optB88-vdW predicts that an arsenic-on-sulfur substitution (As_{S}) (site 2 of 3) in ordered SnS1.5Te0.5 [P3m1] (1-in-12 replacement) has a DOS within ~0.4 eV of E_F of 0.344 states/eV per atom. PET-OMat-S (machine-learned potential) gives Ir3TeSe5 [Cm] a cell volume per atom of 20.9 Å^3/atom. LDA predicts that AlGaAs2 [Cm] has a cell volume per atom of 22.3 Å^3/atom. PBEsol predicts that Nb4WCN4 [P3m1] has a cell length a of 2.934 angstrom and a c lattice constant of 14.26 angstrom. PBEsol predicts that platinum on a lattice site (Pt_{Ag}) in face-centered cubic silver (1-in-27 replacement) (remark: doubtful) has a substitutional energy of -0.21 eV. r2SCAN predicts that the (0 1 0) AlInGa4P4As2 surface [Cm] (11.9-Å-thick slab) (remark: doubtful: it includes the strain energy of another functional's geometry) has a surface energy of 0.86 J m-2. MACE-MPA-0 (machine-learned potential) gives the (110) surface of L10 CoNi [P4/mmm] (5.1 Å film) a surface energy of 2.45 J m-2. PBE predicts that L12 CuPt3 has a DOS within ~0.4 eV of E_F of 0.874 states/eV per atom, a ħω_p (directional average) of 6.279 eV, a direction-averaged ρλ of 7.112 10⁻¹⁶ Ω m² and an enthalpy of mixing ΔH_mix with respect to pure Fm-3m platinum and Fm-3m copper of -115.6 meV/atom. PW91 predicts that high-temperature tetragonal niobium oxyphosphate (remark: doubtful) has a directional harmonic mean hole mass ⟨1/m_h*⟩⁻¹ of 2.012 m₀. optB88-vdW gives GaAl3P3As [R3m] a calculated largest gap near E_F of 1.451 eV and a calculated E_LUMO − E_HOMO of 1.451 eV. HSE06@PBE predicts that the (1 1 0) zinc-blende gallium arsenide surface (22.0-Å-thick slab) has a calculated E_gap of 1.40 eV. Measurements on bulk GaAs (F-43m) find a band gap of 1.42 eV (300 K, bulk). PBE+D3 gives ordered Mg0.5Zn0.5Br2 [P2/m] a directional harmonic mean hole mass ⟨1/m_h*⟩⁻¹ of 1.138 m₀. PBEsol predicts that the (1 0 0) Ga4AlPAs4 surface [I-4m2] (6.0-Å-thick slab) has a calculated E_gap of 0.15 eV. optB88-vdW gives a two-dimensional structure of BiSbSeTe2 [P2/m] (1L nanosheet) an electron affinity of 4.56 eV. r2SCAN predicts that the (11-20) surface of In2CTe [R3m] (8.0 Å film) has an electron affinity of 4.23 eV. LDA gives the (110) surface of NbMoCr2N2 [P4mm] (4.2 Å film) (remark: doubtful) an electron work function of 4.13 eV. MACE-MPA-0 (machine-learned potential) predicts that the (0 1 0) Li2GaAlO4 surface [C2/m] (5.7-Å-thick slab) has a surface energy of 1.54 J m-2. PBE0@PBE gives the (10-10) wurtzite cadmium sulphide surface [P63mc] (14.5-Å-thick slab) a calculated direct band gap of 2.886 eV. When bulk CdS (P63mc) is measured, the band gap is 2.42 eV (bulk). HSE03 predicts that the (11-20) wurtzite beryllium selenide surface [P63mc] (11.0-Å-thick slab) has an ionization potential of 6.52 eV. PBEsol predicts that a phosphorus-on-oxygen substitution (P_{O}) (next to 3 Mg and 3 Zn) in ordered Mg0.6Zn0.4O [R-3m] (1-in-20 replacement) (remark: doubtful) has a calculated largest gap near E_F of 0.990 eV. LDA gives the (0001) 4H-germanium surface [P63/mmc] (hydrogen-terminated film, 20.0 Å thick) an ionization potential of 3.76 eV. PBE predicts that the (1 0 0) ordered InAs0.6Sb0.4 surface [Imm2] (6.8-Å-thick slab) has a calculated direct band gap of 0.649 eV. Experimentally, InAs0.6Sb0.4 (random alloy without CuPt ordering, F-43m) has a band gap of 0.12 eV (film, 13 K, photoluminescence). r2SCAN predicts that a thin (10-10)-oriented layer of zinc sulphide (around 13 Å in thickness) has a calculated direct band gap of 2.693 eV. PBE+rVV10L gives BeAlCo2 [Fm-3m] (remark: doubtful: it includes the strain energy of another functional's geometry) an enthalpy of mixing ΔH_mix from the Pm-3m end members BeCo and AlCo of 39.34 meV/atom. PBEsol predicts that a (1 1 1)-oriented surface of strontiofluorite (strontium fluoride) (10.1-Å-thick slab) has an ionization potential of 7.71 eV. Experimentally, SrF2 (Fm-3m) has an ionisation energy of 10.96 eV (printed as work function, counted from valence band top). PW91 predicts that Ti2AlC MAX phase [P63/mmc] has a DOS within ~0.4 eV of E_F of 0.387 states/eV per atom. PBE gives the (0001) corundum-type titanium(III) oxide surface [R-3c] (9.3-Å-thick slab) a DOS within ~0.2 eV of E_F of 1.049 states/eV per atom. LDA predicts that the (110) surface of Ge2N2O [Cmc21] (9.8 Å film) has an electron affinity of 4.68 eV. r2SCAN predicts that a sheet of LaOBiS2 has an ionization potential of 5.42 eV. rSCAN predicts that a two-dimensional structure of boron nitride [P-6m2] (2-layer stack) (remark: doubtful) has an electron affinity of 1.16 eV. As measured, BN (cubic, F-43m) has an electron affinity of -0.3 eV. PBEsol predicts that rock-salt NbC [Fm-3m] has a cell length a of 4.447 angstrom. In the lab, it shows a = 4.461 Å (γ, fcc (rock-salt)). r2SCAN predicts that Hg2InGa3Se8 [C2] has an E_form of -0.59 eV atom⁻¹.